First-principles data

With r2SCAN, of the electrons alone, at long wavelengths, we obtain for cubic Na3Sb a n of 2.836 and a birefringence δ of 0.000.
With r2SCAN, of the electrons alone, at long wavelengths, we obtain for Ba2GaTaO6 [Fm-3m] a n of 2.120 and a birefringence δ of 0.000.
Calculations on R-Nb2O5 [C2/m] with r2SCAN, of the electrons alone, at long wavelengths yield a n of 2.171 and a birefringence δ of 0.079. Experiment gives Nb2O5 (B, C2/c) a refractive index of 2.64 (at 632.8 nm).
Calculations on Mn7CuSi13 [Cc] with r2SCAN, of the electrons alone, at long wavelengths yield a n of 5.092 and a birefringence δ of 0.459.
Calculations on hexagonal KLiSO4 with r2SCAN, of the electrons alone, at long wavelengths yield a n of 1.479 and a birefringence δ of 0.001. In the lab, it shows a refractive index of 1.4717 (at 589 nm, along c, 298 K) and a size of the birefringence of 0.0006 (II, at 546.1 nm).
With r2SCAN, of the electrons alone, at long wavelengths, we obtain for Ca2Nb2O7 [Cc] a n of 2.164 and a birefringence δ of 0.071. As measured, Ca2Nb2O7 (phase not stated) has a refractive index of 2.17 (single crystal, greatest principal value).
Calculations on CuTaCl6 [R-3] with r2SCAN, of the electrons alone, at long wavelengths yield a n of 2.527 and a birefringence δ of 0.117.
Calculations on PdV2O6 [P-1] with r2SCAN, of the electrons alone, at long wavelengths yield a n of 2.841 and a birefringence δ of 0.429.
With r2SCAN, of the electrons alone, at long wavelengths, we obtain for Cs2KScF6 [Fm-3m] a n of 1.490 and a birefringence δ of 0.000.
With r2SCAN, of the electrons alone, we obtain for KCuAu2S2 [P2_1/m] a n of 2.408 and a birefringence δ of 0.569.
With r2SCAN, of the electrons alone, at long wavelengths, we obtain for LiBO2 [P21/c] a n of 1.583 and a birefringence δ of 0.124.
With PBEsol, of the electrons alone, at long wavelengths, we obtain for ordered K0.5Na0.5BO2 [R3] a n of 1.567 and a birefringence δ of 0.121.
Calculations on AcScO3 [Pnma] with r2SCAN, of the electrons alone, at long wavelengths yield a n of 2.124 and a birefringence δ of 0.023.
With r2SCAN, of the electrons alone, at long wavelengths, we obtain for otavite (CdCO3) a n of 1.769 and a birefringence δ of 0.221. As measured, it has a refractive index of 1.605 (at 589 nm, along c, tabulated mineral optical data).
Calculations on CsLuS2 [P6_3/mmc] with r2SCAN, of the electrons alone, at long wavelengths yield a n of 2.171 and a birefringence δ of 0.118.
Calculations on ordered K0.5Li0.5Br [Cmc2_1] with r2SCAN, of the electrons alone, at long wavelengths yield a n of 1.615 and a birefringence δ of 0.002.